Simulation summary

Mg2AlIn3O8 [R-3m], on the lattice of Mg2AlGa3O8 / HSE06 / calculated Eg^dir 4.830 eV
beta-GaS [P63/mmc], +2% uniaxial strain along [11-20] / r²SCAN+D3(BJ) / lowest ω_opt(Γ) (< 0 if imaginary) 21.22 cm-1
Sn2S3Se [Pmn2_1] / LDA (remark: doubtful: it includes the strain energy of another functional's geometry) / E_f -0.47 eV per atom
A15 Zr3Sn [Pm-3n] / PBEsol / theoretical density 7.559 g/cm^3 / average nearest-neighbor distance 2.865 angstrom / unit-cell parameter a 5.566 angstrom / average of the 12 shortest interatomic distances from the Sn site 3.111 angstrom [measured: a = 5.634 Å (beta-W type, Guinier X-ray diffraction)]
MgZrTiO5 [Cmc2_1], under 4 GPa / r2SCAN / ε(0) 18.5
Sr2TeI2 [P-3m1], (0001) biaxial strain, ε∥ = +2%, ε⊥ = 0 / LDA (remark: without LO-TO splitting) / ω_max(Γ) 148 cm-1
ZnSnF6 [R-3], -1.5% biaxial strain in the (0001) plane / DD-RSH-CAM / calculated band-gap energy 10.72 eV
Au2Bi2O2SSe [P4mm] / rVV10 (remark: without LO-TO splitting) / ω_max(Γ) 394 cm-1
MnPd2Ga [Fm-3m] / r²SCAN+rVV10 / E_f -0.61 eV per atom [measured: formation enthalpy -218 kJ/mol, or -0.565 eV/atom (L21)]
Ga4PSb3 [Cmmm] / SCAN / DOS within ~0.2 eV of EF 0.491 states/eV per atom
Ge2RuNbO6 [R3] / PBEsol / magnetic moment 0.00 Bohr magnetons per atom
Ga5Al2P3Sb4 [R3m], biaxial ε∥ = +1.5%, (0001) plane / PET-OMAD-S (machine-learned potential) / lowest ω_opt(Γ) (< 0 if imaginary) 27.90 cm-1
Li2O [P42/mnm], -3.6% biaxial strain in the (110) plane, other dimensions held / r²SCAN+D3(BJ)-ATM / lowest ω_opt(Γ) (< 0 if imaginary) 87.87 cm-1 / orientationally averaged electronic relative permittivity εr,∞ 2.812 / n∞ (orientational average) 1.677 [measured: unstrained Li2O (Fm-3m): electronic permittivity 2.68 (infrared reflectivity); unstrained Li2O (antifluorite (C1), Fm-3m): refractive index 1.644 (at 589 nm)]
MgHg2Zn3Se6 [P3m1] / PBEsol / volume 25.1 A^3/atom
FrCs3Cl4 [Cmmm] / r2SCAN / E_f -2.23 eV per atom
BaAu [P6_3/mmc] / HSE06 / Debye characteristic temperature from elastic data 136.3 K